Calculated properties

[AM05] Fe3C (space group R-3c), parallel spins: theoretical band gap E_g = 0.0 eV; vs expt.: Fe3C (Pnma): band gap 0 eV (a metal, no gap)
[DFT-HSE06] MoTi3CN (space group Amm2): theoretical band gap E_g = 0.0 eV
[HISS] C4H12Br2CuN20 (space group P4nc), lattice fixed to that of C4H12Cl2CuN20: theoretical band gap E_g = 4.1 eV
[DFT-HSE06] Ag8CuSb3 (space group P3m1): theoretical band gap E_g = 0.0 eV
[DFT-HSE06] Al4Pd5Mg (space group P4/mmm), ε_biax = -2% in the (100) plane: theoretical band gap E_g = 0.0 eV
[DFT-HSE06] Ni7Ge (space group P-6m2), +1.2% biaxial strain in the (0001) plane: theoretical band gap E_g = 0.0 eV
[DFT-PBEsol] Ni3P (space group I-4), -2.4% uniaxial strain parallel to [001]: theoretical band gap E_g = 0.0 eV; vs expt.: unstrained Ni3P (I-4): band gap 0 eV (a metal, no gap)
[DFT-HSE06] Ce2N2Cl5 (space group Cmmm), at a pressure of 3 GPa: theoretical band gap E_g = 0.0 eV
[DFT-r2SCAN] LaCoGe (space group P4/nmm), -2.25% biaxial strain in the (001) plane (remark: doubtful: it relaxed to a cell whose proportions differ from the given one's by over 8%): theoretical band gap E_g = 0.0 eV
[DFT (LDA)] PbBaNCl (space group Pmm2): theoretical band gap E_g = 0.0 eV
[r2SCANh] SnZrS2Se2 (space group Cm), ε_biax = -1.5% in the (010) plane: theoretical band gap E_g = 0.7 eV
[DFT-PBEsol] NdAlSi2 (space group P-3m1): theoretical band gap E_g = 0.0 eV
[HSE06+D3] SnAl2MgO6 (space group P-3m1), at a pressure of 3 GPa: theoretical band gap E_g = 1.7 eV
[r2SCAN+SOC] InB2N3 (space group P63/m): theoretical band gap E_g = 2.5 eV
[PBEsol+DMFT] Ga3Al3Mn2 (space group C222): theoretical band gap E_g = 0.0 eV
[BEEF-vdW] Cu4MnS5 (space group I-4), ε_biax = -1% in the (001) plane: theoretical band gap E_g = 0.0 eV
[DFT-HSE06] ZnCdSeTe (space group Pmm2): theoretical band gap E_g = 1.5 eV
[DFT-HSE06] Mg4SrO5 (space group C2/m), ε_biax = +3% in the (001) plane: theoretical band gap E_g = 5.0 eV
[DFT-PBEsol] Ni4SiGe3 (space group Pm), ε_biax = -1.5% in the (010) plane: theoretical band gap E_g = 0.0 eV
[DFT-r2SCAN] SrSbAsO6 (space group P-31c): theoretical band gap E_g = 3.9 eV
[HSEsol] Sc2MgO4 (space group Cmce): theoretical band gap E_g = 5.1 eV
[DFT-HSE06] BiLa (space group P4/mmm), at a pressure of 6 GPa: theoretical band gap E_g = 0.0 eV; vs expt.: BiLa (NaCl type, Fm-3m) at ambient pressure: band gap 0 eV (a metal, no gap)
[r2SCAN+rVV10] C3H6N10O3 (space group P1), at 4 GPa: theoretical band gap E_g = 1.2 eV
[evGW@r2SCAN] MnNaPO5 (space group P-1): theoretical band gap E_g = 3.4 eV
[DFT-PBEsol] NiPd2ZrSi4 (space group Pm), ε_biax = +0.75% in the (100) plane: theoretical band gap E_g = 0.0 eV
[revTPSS] CdSn3S4 (space group Pm-3m), biaxially strained by -2.4% in the (001) plane, cell otherwise fixed: theoretical band gap E_g = 0.0 eV
[DFT (LDA)] Se (space group Pm-3m): theoretical band gap E_g = 0.0 eV; vs expt.: Se (hexagonal selenium, P3121): band gap 1.8 eV (quoted experimental value)
[DFT-HSE06] Ga6AsBi5 (space group R3): theoretical band gap E_g = 0.0 eV
[MS0] Co3Ag4Cu (space group P2/m), +1.5% biaxial strain in the (001) plane: theoretical band gap E_g = 0.0 eV
[DFT-r2SCAN] Pb4CaBa (space group Pnma): theoretical band gap E_g = 0.0 eV
[DFT-HSE06] RuNb2 (space group I4/mmm): theoretical band gap E_g = 0.0 eV
[evGW0@r2SCAN] PbBeMgGeAs4 (space group C2) (remark: doubtful): theoretical band gap E_g = 0.5 eV